Computed values

Crystal & Symmetry & System & observed & Functional & Remark & Result \\
\hline
Ga2AlSb3 & I-4m2 & - & - & PBEsol & - & unit-cell edge length a 4.352 angstrom; cell parameter along the c axis 18.27 angstrom; density ρ 5.104 g/cc; average nearest-neighbor distance 2.653 angstrom \\
cubic ReO3 & Pm-3m & under biaxial strain of -3% in the (111) plane, other dimensions fixed & unstrained ReO3 (Pm-3m): band gap = 0 eV (metallic, no gap) & PBEsol & - & theoretical band gap 0.00 eV \\
macedonite (PbTiO3) & - & (001) plane strained biaxially by +0.8% & - & PBEsol & - & theoretical Eg^dir 2.143 eV \\
alpha-Ti & P63/mmc & -0.8% biaxial strain in the (0001) plane & unstrained Ti (P63/mmc): volume = 17.64 Å³/atom (diffraction) & AM05 & - & cell volume per atom 16.6 Å³/atom \\
zinc-blende GaAs & F-43m & at 6 GPa & GaAs (F-43m) at ambient pressure: band gap = 1.42 eV (298 K, direct) & r²SCAN+rVV10 & - & theoretical Eg^dir 1.558 eV \\
Li2CN2 & I4/mmm & - & - & GW (G0W0@PBE) & doubtful: the step to a band edge, which was taken from another method's bands, may not hold here & theoretical Eg^dir 5.909 eV \\
w-BN & P63mc & - & BN (phase not stated): band gap = 6.0 eV & GW (G0W0@PBE) & - & theoretical band gap 6.72 eV \\
ZrTaN2 & P-6m2 & - & - & PET-OMat-S (machine-learned potential) & - & ΔHf -1.45 eV/atom \\
chalcopyrite AgGaS2 & I-42d & - & volume = 21.30 Å³/atom (diffraction) & PBEsol & - & cell volume per atom 20.9 Å³/atom \\
GeSi3 & P-4m2 & +1.2% biaxial strain in the (110) plane & - & GFN1-xTB (tight binding) & - & elastic strain energy 2.484 meV atom⁻¹; mean in-plane stress (negative in compression) 1.444 GPa \\
2H delafossite CuInO2 & - & - & - & PET-OMAD-S (machine-learned potential) & - & GH 31.49 GPa; VRH Young's modulus 87.53 GPa; elastic stiffness constant C11 176.2 GPa; elastic stiffness constant C12 80.13 GPa; elastic stiffness constant C13 101.7 GPa; elastic stiffness constant C33 331.8 GPa \\
orthorhombic SiS2 & Ibam & +2.4% axial strain in the [100] direction & unstrained SiS2 (Ibam): volume = 24.65 Å³/atom (diffraction) & r²SCAN+rVV10 & - & cell volume per atom 24.3 Å³/atom \\
Ti2GaC MAX phase & P63/mmc & - & - & PBEsol & - & density of states N(E) averaged over approximately EF ± 0.2 eV 0.332 states/eV per atom \\
ZrTaAl2 & P4/mmm & - & - & PBEsol & - & elastic stiffness constant C33 184.0 GPa; elastic stiffness constant C44 114.3 GPa; direction-averaged ωp 5.321 eV; intraband plasma energy for polarisation parallel to the basal plane 5.290 eV; c-axis Drude plasma frequency 5.382 eV; (ρλ)_avg over directions 11.14 10⁻¹⁶ Ω m² \\
zinc-blende InP & F-43m & at 2 GPa & InP (F-43m) at ambient pressure: band gap = 1.34 eV (298 K) & B3LYP & - & theoretical Eg^dir 1.932 eV \\
zinc-blende CdTe & F-43m & (110) plane strained biaxially by -0.5% & unstrained CdTe (F-43m): electron mass = 0.111 m_e & AM05+SOC & - & me* 0.05 mₑ \\
AlHfCN & R3m & - & - & MACE-MPA-0 (machine-learned potential) & - & ΔHf -0.87 eV/atom \\
rock-salt MgSe & Fm-3m & - & MgSe (zinc blende, F-43m): band gap = 4.05 eV (300 K) & GW (G0W0@PBE) & - & theoretical band gap 2.89 eV \\
TiTaNbC3 & I4mm & - & - & PBEsol & - & elastic stiffness constant C33 686.6 GPa; elastic stiffness constant C44 184.2 GPa; polycrystalline Poisson's ratio ν (Hill average) 0.214; longitudinal sound velocity vl (polycrystalline) 8.069 km s⁻¹; polycrystalline transverse sound velocity 4.865 km s⁻¹; Debye temperature from elastic constants 727.6 K \\
ordered Hf0.75Zr0.25N & P-6m2 & - & - & LDA & - & density of states N(E) averaged over approximately EF ± 0.2 eV 0.260 states/eV per atom \\
cristobalite-type BAsO4 & I-4 & at 3 GPa & BAsO4 (H0_7, I-4) at ambient pressure: a = 4.468, c = 6.81 Å; BAsO4 (I-4) at ambient pressure: density = 3.64 g/cm³ & r²SCAN & - & unit-cell edge length a 4.387 angstrom; cell parameter along the c axis 6.811 angstrom; density ρ 3.793 g/cc; average nearest-neighbor distance 1.504 angstrom; min. B–1NN distance 1.466 angstrom; longest B bond length in the first coordination shell 1.466 angstrom \\
ZnSiN2 & R3m & - & ZnSiN2 (Pna21): refractive index = 2.205 (film, at 676.4 nm, along c, TE max guided mode, assumed to be n_z) & PBEsol & doubtful & average electronic part of the relative permittivity 6.024; polarization-averaged long-wavelength refractive index 2.454 \\
AgPdSn2 & P-3m1 & - & - & MACE-MPA-0 (machine-learned potential) & - & elastic stiffness constant C44 24.33 GPa; polycrystalline Poisson's ratio ν (Hill average) 0.386 \\
ordered In0.75Ga0.25Sb & P-43m & - & - & PET-OMAD-S (machine-learned potential) & - & Vickers hardness (empirical model) 3.221 GPa; longitudinal sound velocity vl (polycrystalline) 3.533 km s⁻¹; polycrystalline transverse sound velocity 1.940 km s⁻¹; Debye temperature from elastic constants 200.7 K \\